Calculated properties

## Ge2STe (space group Cm), -1% biaxial strain in the (100) plane
PBEsol results
average volume per atom: 22.6 Å^3/atom

## InGa₂P₃ (space group P3m1)
HSE06@PBE results
computed direct gap Eg,dir: 1.823 eV

## CdCl2 (space group R-3m), +1.5% shear strain between [0001] and [1-100]
PBE+D3(BJ) results
computed direct gap Eg,dir: 3.619 eV
observed: unstrained CdCl2 (R-3m): band gap 6.4 eV (single crystal, near-normal-incidence reflectance)

## MgAl (space group R3̄m), uniaxial strain ∥ [11̄00]: -3%
PBEsol results
lattice parameter c: 14.49 Å
mass density: 2.258 g cm⁻³
nearest-neighbor distance averaged over all atoms: 2.959 Å
shortest Mg nearest-neighbour distance: 2.959 Å
maximum distance from Mg to its first-shell neighbors: 3.063 Å
⟨ε⊥⟩: 0.771 %

## WMoO₆ (space group P4/mmm)
PBEsol results
electronic density of states near the Fermi level (within about 0.2 eV): 0.080 states/eV per atom

## Au₇Cu₃ (space group C2)
EAM (force field) results
bulk modulus: 203 GPa

## chalcopyrite MgSiN₂ (space group I4̄2d), uniaxial strain ∥ [001]: +0.5%
SCAN results
remark: doubtful: the differences between the cells may be largely numerical noise or rounding
directional harmonic mean hole mass ⟨1/mh*⟩⁻¹: 1.473 m₀

## FeCo₂CSn (space group P4/mmm)
PBE results
average volume per atom: 11.5 Å^3/atom

## Bi₈Te₉ (space group R3̄m), (0001) biaxial strain, ε = -2%
GFN1-xTB (tight binding) results
strain energy: 3.680 meV atom⁻¹
average in-plane normal stress (+ tensile, − compressive): -0.980 GPa

## YAl₄N₅ (space group Immm)
PBE results
heat of formation: -1.09 eV per atom

## ZnTe (space group P63mc), +1% uniaxial strain along [0001]
PBEsol results
⟨ε⊥⟩: -0.224 %

## In₄P₂AsSb (space group Cm)
PET-OMAD-S (machine-learned potential) results
average volume per atom: 28.2 Å^3/atom

## AlSb2PTe5 (space group P-3m1), P-3m1 order with 33% unlike pairs
rev-vdW-DF2 results
electronic density of states near the Fermi level (within about 0.4 eV): 0.386 states/eV per atom
energy relative to the P3m1 ordering: 0.923 meV atom⁻¹

## BaSrRu2O6 (space group Amm2), +3% shear strain between [001] and [010]
AM05 results
electronic density of states near the Fermi level (within about 0.2 eV): 0.600 states/eV per atom

## Ga2Al4AsPSb4 (space group P3m1), -2.4% biaxial strain in the (0001) plane, other dimensions held
PBEsol+D3(BJ) results
remark: doubtful: it includes the strain energy of another functional's geometry
strain energy: 0.461 meV atom⁻¹

## CaMn4O8 (space group R-3m), +0.5% biaxial strain in the (0001) plane
PBE results
electronic density of states near the Fermi level (within about 0.4 eV): 0.363 states/eV per atom
DOS spin polarization near EF: -98.41 %
highest spin moment of any atom: 2.479 Bohr magnetons

## Na₄SiGeO₆ (space group Cm), 3 GPa
PBEsol+D3(BJ)-ATM results
average volume per atom: 12.5 Å^3/atom

## HfSi₂N₄ (space group R3m), (112̄0) biaxial strain, ε = -2%
PBEsol results
average volume per atom: 9.9 Å^3/atom

## W₂CuAl₅ (space group P4/mmm), (110) biaxial strain, ε = -1.6%
PBE results
unit-cell edge length a: 3.762 Å
lattice parameter c: 8.118 Å
mass density: 8.182 g cm⁻³
nearest-neighbor distance averaged over all atoms: 2.632 Å
shortest W nearest-neighbour distance: 2.632 Å
maximum distance from W to its first-shell neighbors: 2.829 Å

## Y₂AgCuCl₈ (space group P4̄)
HSEsol results
computed direct gap Eg,dir: 4.626 eV

## CrN (space group Fm-3m), on the lattice of NbN
PBEsol results
electronic density of states near the Fermi level (within about 0.2 eV): 0.873 states/eV per atom
DOS spin polarization near EF: 79.32 %
highest spin moment of any atom: 2.667 Bohr magnetons
observed: unstrained CrN (Fm-3m): ordered moment 2.4 μB (for Cr, in the orthorhombic phase below the Néel point, by neutron diffraction)

## PbSi₃C₂Ge₂ (space group P3m1)
r2SCAN results
electronic density of states near the Fermi level (within about 0.2 eV): 0.148 states/eV per atom

## KMnVF6 (space group Imma)
PBE+U results
highest spin moment of any atom: 4.670 Bohr magnetons

## Al₃P₂As (space group Imm2), (001) in-plane biaxial strain of +2.4%, no out-of-plane cell relaxation
HSE06@PBE results
computed direct gap Eg,dir: 2.349 eV